Simulation summary

## tetragonal lanthanum silver oxysulfide (LaAgOS) (P4/nmm)
r2SCAN results
V/N: 18.8 Å³/atom
measured: volume 18.53 Å³/atom (diffraction)

## WRe3Co (Amm2)
r2SCAN results
maximum local moment m_max: 1.05 μB
magnetisation μ0M: 0.00 T
magnitude of the spin polarisation P at the Fermi energy: 0.00 %
energy change from FM to the most stable non-FM ordering: -17 meV per magnetic atom

## YBeSi (P63/mmc), (10-12) surface
PBEsol results
WF: 3.42 eV

## orthorhombic La3CuAs2Te2 (Fdd2), (010) facet
r2SCAN results
γ_surf: 0.78 J/m²

## rhombohedral BeSiO3 (R-3c)
DD-r2SCANH results
offset of the lowest direct gap above the band gap computed with DD-r²SCANH: 0.00 eV

## Y2Ti3O9 (P21/c)
r2SCAN results
bulk modulus: 183 GPa

## RbTiO(NO3)3 (P21)
HSE06 results
calculated Eg: 4.17 eV

## MgAuSb (I-4c2)
r2SCAN results
V/N: 22.1 Å³/atom

## monoclinic ZnAl2SiN4 (P21)
r2SCAN results
enthalpy of formation: -1.29 eV atom⁻¹

## orthorhombic Tl4Pb2Bi (Immm)
r2SCAN results
mass per unit volume: 11.04 g cm⁻³
E_compound − E_competing phases: 31 meV atom⁻¹
E_coh: 2.32 eV atom⁻¹
electronic DOS g(EF): 0.49 per eV per atom

## triclinic Li2Cd3GeTe3Se2S (P1), (110) facet
r2SCAN+rVV10 results
γ_surf: 0.40 J/m²

## BaCaMgTe3 (R3m)
r2SCAN with the gap of HSE06, with independent particles results
extinction coefficient k of the film at 532 nm: 0.02
refractive index n of the film at 532 nm: 2.71